Task: estimate the MACE-MPA-0 (machine-learned potential) result for orthorhombic TiTaCo$_{3}$Al$_{3}$ (space group No. 25) (1.5 GPa).
Answer: volume 13 Å³/atom

Task: estimate the PBE+D3(BJ) result for InGaNAs (space group P3m1) (+1% uniaxial strain along [0001]).
Answer: volume 19 Å³/atom

Q: What does DFT (PBEsol) give for marcasite-type osmium diphosphide (under uniaxial strain of -1% in the [100] direction)?
A: The volume is 14 Å³/atom.
As measured, unstrained OsP2 (Pnnm) has a volume of 14.64 Å³/atom (diffraction).

Task: estimate the SevenNet-l3i5 (machine-learned potential) result for ScFe2 (space group Fd-3m).
Answer: volume 14 Å³/atom
In experiments on ScFe2 (Fd-3m), the volume is 14.53 Å³/atom (diffraction).

Q: What does PET-OMat-S (machine-learned potential) give for Ba4HfZrTi2O12 (space group I4/mmm)?
A: The volume is 14 Å³/atom.

Task: estimate the PET-MAD-S 1.6 (machine-learned potential) result for monoclinic GeSi$_{11}$ (space group No. 8).
Answer: volume 20 Å³/atom

Task: estimate the DFT (PBEsol) result for InGa2Sb3 (space group P3m1).
Answer: volume 31 Å³/atom

Task: estimate the PET-MAD-S 1.6 (machine-learned potential) result for Mg3NH3 (space group Pm-3m).
Answer: volume 10 Å³/atom

Q: What does r2SCAN meta-GGA give for ceria (CeO2) (space group Fm-3m)?
A: The volume is 13 Å³/atom.
Experimentally, it has a volume of 13.19 Å³/atom (295 K, diffraction).

Q: What does PET-OMat-S (machine-learned potential) give for B2 PdTi?
A: The volume is 16 Å³/atom.
When PdTi (Pm-3m) is measured, the volume is 16.08 Å³/atom (diffraction).

Q: What does DFT (PBE) give for cubic aluminum monophosphide (under uniaxial strain of +3.6% in the [110] direction)?
A: The volume is 21 Å³/atom.

Task: estimate the PBE+D3 result for trigonal Ga$_{2}$BAs$_{3}$ (space group No. 156).
Answer: volume 20 Å³/atom

Q: What does SevenNet-l3i5 (machine-learned potential) give for BaSrZr2O6 (space group Amm2)?
A: The volume is 15 Å³/atom.

Q: What does RPBE+D4+SOC give for cubic zinc(II) sulfide?
A: The volume is 19 Å³/atom.
When it is measured, the volume is 19.09 Å³/atom (diffraction).

Q: What does MACE-MPA-0 (machine-learned potential) give for tetragonal Hf$_{3}$TiCN$_{3}$ (space group No. 99) (-2% (110) biaxial strain)?
A: The volume is 11 Å³/atom.

Task: estimate the DFT (PBEsol) result for tetragonal NbAg (space group No. 129) (-0.5% (001) biaxial strain).
Answer: volume 17 Å³/atom

Task: estimate the DFT (PBE) result for trigonal Ta$_{3}$Nb$_{3}$Ru$_{2}$C$_{4}$ (space group No. 164) (under uniaxial strain of -2% in the [1$\bar{1}$00] direction).
Answer: volume 13 Å³/atom

Task: estimate the SevenNet-l3i5 (machine-learned potential) result for tetragonal Ga$_{3}$N$_{2}$As (space group No. 119) (remark: doubtful: it relaxed to a cell whose proportions differ from the given one's by over 8%).
Answer: volume 15 Å³/atom

Task: estimate the PET-MAD-S 1.6 (machine-learned potential) result for MoNbCN (space group Pmm2).
Answer: volume 11 Å³/atom

Task: estimate the MACE-MPA-0 (machine-learned potential) result for monoclinic YLaSi$_{2}$O$_{7}$ (space group No. 5).
Answer: volume 14 Å³/atom

Q: What does GFN1-xTB (tight binding) give for rhombohedral ordered W$_{0.5}$Mo$_{0.5}$S$_{2}$ (space group No. 160) (under uniaxial strain of +2% in the [11$\bar{2}$0] direction) (remark: doubtful: it relaxed to a cell whose proportions differ from the given one's by over 8%)?
A: The volume is 17 Å³/atom.

Q: What does rSCAN give for cubic cesium thallium trichloride (CsTlCl$_{3}$) (space group No. 225) (under uniaxial strain of -1% in the [110] direction)?
A: The volume is 35 Å³/atom.

Q: What does PBE+D3(BJ)-ATM+SOC give for Ti (space group Im-3m)?
A: The volume is 16 Å³/atom.
In the lab, it shows a volume of 17.68 Å³/atom (298 K, diffraction).

Task: estimate the DFT (PBEsol) result for monoclinic Si$_{8}$C$_{7}$Ge (space group No. 6) (under uniaxial strain of -0.75% in the [010] direction).
Answer: volume 11 Å³/atom